Computed values

We ran PBEsol on CdTiN2 in P3m1, #156 (remark: without LO-TO splitting) and found that its top zone-centre optical mode is 654 cm^-1.
We ran HSE06+D3(BJ) on C8H8BrNS2 in P21, #4 (remark: doubtful: it includes the strain energy of another functional's geometry) and found that its ΔHf is -0.05 eV atom⁻¹.
We ran MACE-MPA-0 (machine-learned potential) on ScSbLa2O6 in R3, #146 and found that its incompressibility is 86 GPa.
We ran LDA on TlInF2 in Amm2, #38 and found that its orientationally averaged effective hole mass (harmonic average) is 0.522 m0.
When V4C2SnGe in P-6m2, #187 is calculated with MACE-MPA-0 (machine-learned potential), the C44 is 76.02 GPa, the Poisson's ratio (Hill) is 0.279, the longitudinal wave speed cL in a polycrystal is 6.321 km/s, the isotropic aggregate VS is 3.503 km/s and the elastic-constant Debye temperature TD is 497.4 K.
We ran SevenNet-0 (machine-learned potential) on Ta3Ni in Pm-3n (remark: without LO-TO splitting) and found that its top zone-centre optical mode is 200 cm^-1.
We ran r2SCAN+rVV10 on CoPd5Si3 in I-4m2, #119 and found that its ΔHf is -0.53 eV atom⁻¹.
We ran LDA on Li2SrGeS3Se in Cm (on the lattice of Li2BaGeS3Se) and found that its computed minimum direct energy gap is 1.886 eV.
We ran DD-RSH-CAM on AgAlS2 in P3m1 (+4.5% shear strain between [1-100] and [0001]) and found that its computed band gap is 2.96 eV. Experimentally, unstrained AgAlS2 (chalcopyrite, I-42d) has a band gap of 3.13 eV.
We ran r2SCAN+rVV10 on Ti3S4Te2 in P-3m1 and found that its lattice parameter a is 3.522 Å, its c is 18.41 Å, its D_calc is 4.427 g/cm3 and its mean nearest-neighbor separation is 2.498 Å.
We ran LDA on C7H11NO5 in P-1, #2 (+1% [010] uniaxial strain) and found that its computed minimum direct energy gap is 2.713 eV.
We ran HSE06 on Ag2SiSeTe2 in Cmc21 (+0.8% biaxial strain in the (100) plane) and found that its computed band gap is 0.99 eV.
When Rb2CdGeTe4 in I-42m, #121 (in the Cs2CdGeTe4 lattice) is calculated with PBEsol, the orientationally averaged effective hole mass (harmonic average) is 0.751 m0.
We ran MS-B86bl on DyAuPb in F-43m, #216 and found that its volume per atom is 26.5 Å^3/atom. Measurements on it find a volume of 25.38 Å³/atom (diffraction).
We ran r2SCAN on Sc4CSeS2 in P-1, #2 and found that its D_calc is 4.058 g/cm3, its mean nearest-neighbor separation is 2.454 Å, its lattice parameter a is 7.178 Å, its lattice parameter b is 7.266 Å and its c is 7.325 Å.
We ran MACE-MPA-0 (machine-learned potential) on MgBeMn2Te4 in R3m, #160 (remark: not the ground state) and found that its C44 is 12.12 GPa, its Poisson's ratio (Hill) is 0.335, its longitudinal wave speed cL in a polycrystal is 3.657 km/s, its isotropic aggregate VS is 1.823 km/s and its elastic-constant Debye temperature TD is 194.3 K.
We ran HSE06 on MgB2Se4 in I4/m, #87 and found that its computed minimum direct energy gap is 2.469 eV and its orientationally averaged effective hole mass (harmonic average) is 0.526 m0.
We ran HSE06 on AlGaS2Te in Cc, #9 and found that its D_calc is 3.692 g/cm3 and its mean nearest-neighbor separation is 2.340 Å.
When In2Ga2SeTe3 in R3m is calculated with SevenNet-l3i5 (machine-learned potential) (remark: without LO-TO splitting), the top zone-centre optical mode is 127 cm^-1.
We ran r2SCAN on Ta8N in P42/mnm, #136 and found that its volume per atom is 16.6 Å^3/atom.
We ran LAK on Ti2BiSb3 in Fmm2, #42 and found that its computed band gap is 0.00 eV.
We ran r2SCAN on Lu2TiNbO7 in Cm, #8 and found that its computed band gap is 0.36 eV.
When InGa6P5As2 in R3m, #160 is calculated with MACE-MPA-0 (machine-learned potential), the incompressibility is 73 GPa.
We ran PET-OMat-S (machine-learned potential) on MgCu3S3Te in P3m1 and found that its G_Hill is 12.29 GPa, its Young's modulus E in the Hill approximation is 34.64 GPa, its C11 is 82.42 GPa, its C12 is 58.49 GPa, its C13 is 48.48 GPa and its C33 is 100.9 GPa.
We ran PET-OMat-S (machine-learned potential) on LaNiRuGe2 in P4/nmm and found that its lowest zone-center optical phonon frequency (negative if imaginary) is 76.89 cm^-1.
When SeO2Cl2 in Fdd2, #43 (under an applied pressure of 2 GPa) is calculated with GLLB-SC, the computed band gap is 4.32 eV.
We ran MS-PBEl on TiMn2Pt in P4/mmm, #123 (↑↓↑↓ spin order) and found that its total magnetic moment per atom is 0.00 Bohr magnetons per atom.
When Pb2ZrTiN4 in P4mm, #99 is calculated with PBEsol (remark: doubtful: the gap is so narrow that the bands may be inverted), the electron effective mass is 0.32 m0.
When RbMg4Sb3 in P4/mmm, #123 is calculated with PBE0 (remark: without LO-TO splitting), the top zone-centre optical mode is 284 cm^-1.
When TiV2C2 in Immm, #71 is calculated with PBEsol+DMFT, the maximum PM-phase persistent d-shell moment is 0.093 μ_B, the largest unscreened (instantaneous) d-shell local moment is 1.752 μ_B and the quasiparticle mass enhancement is 1.179.
When C2H6Hg in P21/c, #14 is calculated with HSE06+D3 (remark: doubtful), the orientationally averaged effective hole mass (harmonic average) is 2.312 m0.
We ran r2SCAN on Hg2Zn5Te7 in I-4m2 and found that its electron effective mass is 0.08 m0.